Calculations on WHfLi2O6 (C2) (+0.8% uniaxial strain parallel to [001]) with DFT (PBE) yield an energy relative to the unstrained cell of 0.100 meV/atom and a uniaxial stress, positive in tension of 0.768 GPa. With DFT-LDA, we obtain for Ni2Fe (I4/mmm) (biaxial ε∥ = +2.4%, (001) plane) a density of states within about 0.2 eV of the Fermi level of 0.777 states/eV per atom, a mean Fermi velocity of 3.813 10⁵ m/s, a spin polarisation near the Fermi level of -59.06 % and a largest spin moment on one atom of 2.746 μB. With DFT (PBEsol), we obtain for VCu3O4 (I-42m) (remark: doubtful: the gap is so narrow that the bands may be crossed or inverted) a computed smallest direct gap of 0.160 eV. In experiments on it, the optical gap is 1.17 eV (roughly, at an unstated temperature, by diffuse reflectance, on a powder). With vdW-DF, we obtain for Ga4AsSb3 (Fmm2) (Amm2-type order, 50% pairs of dissimilar atoms) (remark: doubtful: it includes the strain energy of another functional's geometry) a formation energy of -0.2 eV/atom. Calculations on PtCuGa (F-43m) with MACE-MPA-0 (machine-learned potential) (remark: without LO-TO splitting) yield a highest zone-center phonon frequency of 209 cm-1. With DFT (PBE), we obtain for W2Nb (I4/mmm) a lowest optical phonon at the zone centre (negative if imaginary) of 154.0 cm⁻¹. Calculations on CuTa (P4/mmm) with DFT (PBEsol) yield an elastic constant C13 of 152.7 GPa, an elastic constant C33 of 268.4 GPa, an elastic constant C44 of 112.7 GPa, a Poisson's ratio (Hill average) of 0.356, a longitudinal speed of sound in a polycrystal of 4.469 km/s and a transverse speed of sound in a polycrystal of 2.113 km/s. Calculations on rock-salt ScN (+2.4% uniaxial strain parallel to [110]) with DFT (PBE) yield a density of states within about 0.2 eV of the Fermi level of 0.020 states/eV per atom, an energy relative to the unstrained cell of 7.500 meV/atom and a uniaxial stress, positive in tension of 8.553 GPa. With DFT (PBEsol), we obtain for MgSnCdO3 (Pmm2) a volume of 17 Å³/atom. With rev-vdW-DF2, we obtain for PtHfSe4 (P-3m1) (biaxial ε∥ = -1.5%, (0001) plane) a volume of 23 Å³/atom. Calculations on PdIn (Pm-3m) (-3% uniaxial strain along [110], other dimensions held) with DFT (PBEsol) yield a density of states within about 0.2 eV of the Fermi level of 0.327 states/eV per atom, a mean Fermi velocity of 10.86 10⁵ m/s, an energy relative to the unstrained cell of 11.52 meV/atom and a uniaxial stress, positive in tension of -7.008 GPa. Calculations on Ag2In2SeTe3 (Pm) (Pm order with 58% unlike pairs) with PET-MAD-S 1.6 (machine-learned potential) yield a volume of 32 Å³/atom. Calculations on Mg3Zn2O5 (R-3m) with DFT (PBEsol) yield an elastic constant C13 of 90.66 GPa, an elastic constant C33 of 323.7 GPa and an elastic constant C44 of 75.38 GPa. With r²SCAN+rVV10, we obtain for B2 AgCd an elastic constant C44 of 58.19 GPa and a Poisson's ratio (Hill average) of 0.391. Calculations on BaCaNb2O6 (P4/mmm) (+5.4% shear strain between [001] and [110]) with r2SCAN meta-GGA yield a density of states within about 0.2 eV of the Fermi level of 0.245 states/eV per atom, an energy relative to the unstrained cell of 7.535 meV/atom and a shear stress of 3.393 GPa. Calculations on Sn2GaCuO6 (R3) with DFT (PBEsol) (remark: doubtful: it includes the strain energy of another functional's geometry) yield a formation energy of -1.4 eV/atom.